* 2H-SiC (space group P63mc), (11-20) surface, 7.7 Å film, hydrogen-capped: BLYP+D3 ionization energy 5.0 eV
* Zn2SSe(11-20) slab (space group R3m), 7.9 Å thick film: DFT (r2SCAN) ionization energy 6.2 eV
* alpha-Ga2O3 (space group R-3c), (0001) surface, 9.0 Å film: DFT (PBE) ionization energy 7.0 eV
* rutile VO2 (space group P42/mnm), (001) surface, 4.3 Å film: DFT (r2SCAN) ionization energy 5.3 eV
* SnPtS2Se2 (space group Pm), freestanding sheet, 2L: HSE06@PBE (remark: doubtful) ionization energy 5.8 eV
* brookite (TiO2), (010) face, 13.8 Å thick film: hybrid DFT (HSE06) ionization energy 8.8 eV [experiment: TiO2 (phase not stated): ionisation energy 7.3 eV]
* Mg4TeSe3(11-20) slab (space group R3m), 6.5 Å thick film: DFT (PBE) ionization energy 5.7 eV
* BiSb5Te9 (space group Cm), sheet, 2 layers: PBE+D3(BJ) ionization energy 4.7 eV
* RbAsF6 (space group R-3), (11-20) surface, 3.8 Å film: DFT-LDA ionization energy 9.0 eV
* rhombohedral NaNbO3(11-20) slab (space group R3c), 8.2 Å thick film: DFT (PBEsol) ionization energy 7.1 eV
* WSSe (space group P-3m1), freestanding sheet, 1 layer thick: DFT (r2SCAN) (remark: doubtful) ionization energy 5.2 eV
* InP(110) slab, 8.3 Å thick film: DFT (PBEsol) ionization energy 5.2 eV [experiment: ionisation energy 5.69 eV ((110) face, photoelectric threshold)]
* GaN, (110)-oriented film, ~8 Å thick: LAK ionization energy 6.0 eV
* Si (space group C2/m), (001) surface, 7.9 Å film, hydrogen-capped: revPBE ionization energy 5.0 eV
* PbSnSSe (space group R3m), (11-20) surface, 8.5 Å film: DFT (r2SCAN) ionization energy 4.7 eV
* H3OF (space group Pnma), freestanding sheet, 2L: PBEsol+D3(BJ) ionization energy 8.9 eV